Simulation summary

Crystal & Symmetry & System & Method & Remark & Result & experiment \\
\hline
zinc-blende ZnSe & F-43m & +4.5% uniaxial strain along [110], other dimensions held & Stillinger-Weber (force field) & - & energy difference ΔE with respect to the unstrained lattice 15.66 meV atom⁻¹; uniaxial stress (tension positive) 4.979 GPa & - \\
InB$_3$P$_2$As$_2$ & Amm2 & - & TM & - & mean density of states in a window of roughly ±0.2 eV centred on E$_F$ 0.050 states/eV per atom & - \\
Cd$_3$Hg$_2$Se$_5$ & R3m & under biaxial strain of -0.5% in the (10-10) plane & Stillinger-Weber (force field) & - & lowest optical phonon frequency at Γ (imaginary shown as negative) 31.46 1/cm & - \\
Mg3ZnSTe3 & R3m & - & DFT-r2SCAN & - & conduction-band effective mass 0.19 m_0 & - \\
Hf$_2$ZrSeTe$_5$ & P3m1 & at 2 GPa & rVV10 & without LO-TO splitting & highest-frequency Γ mode without LO–TO splitting 221 1/cm & - \\
WRuRhPt & Pmmm & - & HSEsol & - & theoretical E$_{gap}$ 0.00 eV & - \\
YPd$_2$Sn & Fm-3m & - & DFT-r2SCAN & - & mean density of states in a window of roughly ±0.2 eV centred on E$_F$ 0.478 states/eV per atom; average Fermi velocity 5.476 10⁵ m/s; orientationally averaged unscreened plasma frequency 4.558 eV; direction-averaged ρλ 14.27 10⁻¹⁶ Ω m² & - \\
Al$_2$Se$_3$ (dialuminum triselenide) & Imm2 & - & DFT (LDA) & - & mean atomic volume 23.7 Å3/atom & Al2Se3 (Cc): volume 24.63 Å³/atom (diffraction) \\